Calculated properties

Compound	Symmetry	Case	Functional	Remark	Result	experimental value
MoZrGe2Si2	C2/m	-	PET-OMAD-S (machine-learned potential)	-	volume 16 Å^3/atom	-
LuRu2Ga2B	P4/mmm	-	r2SCAN	-	volume 15 Å^3/atom	-
NaIrTe2	P-3m1	-	r2SCAN	-	calculated band-gap energy 0.8 eV	-
baddeleyite-type titanium dioxide	P21/c	-	r2SCAN	-	calculated minimum direct band gap 2.767 eV	TiO2 (anatase, I41/amd): smallest direct gap = 3.98 eV (experiment quoted from earlier work)
r-boron nitride	-	+3% uniaxial strain along [11-20], other dimensions held	r²SCAN+rVV10	-	average nearest-neighbour interatomic distance 1.452 Å; shortest B–neighbor distance in the first coordination shell 1.452 Å; maximum first-shell B–neighbour separation r_max 1.474 Å	-
Ba2AuO2Br	R-3m	-	BEEF-vdW	-	electron effective mass m* 0.75 m_e	-
wurtzite beryllium sulfide	P63mc	-	PET-OMat-S (machine-learned potential)	-	formation energy per atom -1.1 eV atom⁻¹	BeS (F-43m): formation enthalpy = -1.21 eV/atom (298 K, thermochemical tables)
BaTeI	Immm	-	PBEsol+D3	-	calculated band-gap energy 0.9 eV	-
Zr3Ag	Pm-3n	on the lattice of Zr3Zn	r²SCAN-L	-	calculated band-gap energy 0.0 eV	-
Hg3Pb2Te5	I-4m2	-	HLE16	-	hole effective mass m_h* harmonically averaged over directions 0.532 m_e	-
Fe4VMg	F-43m	on the lattice of MgTiFe4	SCAN	doubtful	near-Fermi-level density of states (DOS, window half-width ≈ 0.2 eV) 0.388 states/eV per atom; degree of spin polarisation around E_F -10.04 %; largest single-site spin moment (m_max) 2.552 Bohr magnetons	-
Pd2PtTi	Cmcm	-	PBEsol	-	Debye temperature from elastic wave velocities 352.8 K	-
ZnFe3	Pm-3m	-	MACE-MPA-0 (machine-learned potential)	-	volume 12 Å^3/atom	-
L12 Ir3Ti	Pm-3m	-	LDA	-	volume 14 Å^3/atom	volume = 14.36 Å³/atom (diffraction)
BiLiS2	R-3m	-1.5% biaxial strain in the (0001) plane	r2SCAN	-	unit-cell edge length a 3.898 Å; unit-cell edge length c 19.13 Å; ρ_calc 5.542 g/cm^3; average nearest-neighbour interatomic distance 2.732 Å; shortest S–neighbor distance in the first coordination shell 2.706 Å; maximum first-shell S–neighbour separation r_max 2.812 Å	-
WO2	Fm-3m	+0.5% biaxial strain in the (001) plane	HSE06	without LO-TO splitting	highest optical phonon frequency at Γ 630 cm-1	-
AuLaO2	R-3m	+1.5% biaxial strain in the (0001) plane, other dimensions held	HSE06	-	calculated minimum direct band gap 3.832 eV; strain energy E_s 5.804 meV atom⁻¹; average in-plane stress (tensile positive) 3.104 GPa	-
SnMgBaSe4	P4/nbm	on the lattice of BaMgTiSe4	RS-DDH	-	calculated minimum direct band gap 3.020 eV	-
CoMnLa2Si6	Amm2	-	LDA	-	volume 16 Å^3/atom	-
Ga4P2AsSb	P3m1	-	HSE06	-	calculated minimum direct band gap 0.325 eV; hole effective mass m_h* harmonically averaged over directions 0.194 m_e	-
MoCr2Nb2Ta	Cmmm	-2.4% biaxial strain in the (010) plane	LDA	-	volume 14 Å^3/atom	-
Ru3Ta2Ti	P4/mmm	-	MS-PBEl	-	near-Fermi-level density of states (DOS, window half-width ≈ 0.2 eV) 0.896 states/eV per atom	-
A15 PtV3	-	-1.5% uniaxial strain along [110]	r2SCAN	-	near-Fermi-level density of states (DOS, window half-width ≈ 0.2 eV) 1.354 states/eV per atom; strain energy E_s 2.447 meV atom⁻¹; longitudinal stress in uniaxial tension (+) or compression (−) -4.016 GPa	-
CaZn3SSe3	P3m1	-	SCAN+rVV10	doubtful: the cell isn't fully relaxed	electron effective mass m* 0.17 m_e	-